First-principles data

Calculations on B27 FeB with DFT-HSE06 yield a bulk modulus of 166 GPa. When it is measured, the bulk modulus is 248 GPa (powder, X-ray diffraction in a diamond anvil cell to 24 GPa). Calculations on GdAlO3 perovskite with RPBE yield a bulk modulus of 171 GPa. As measured, it has a bulk modulus of 203 GPa (perovskite, isotropic aggregate). Calculations on ferroelectric NaNO2 with DFT-PBEsol yield a bulk modulus of 26 GPa. In experiments on it, the bulk modulus is 21.9 GPa (single crystal, diamond-anvil single-crystal XRD). With PBE+D3, we obtain for chalcopyrite AgGaS2 a bulk modulus of 68 GPa. As measured, it has a bulk modulus of 72.2 GPa (average of published measurements).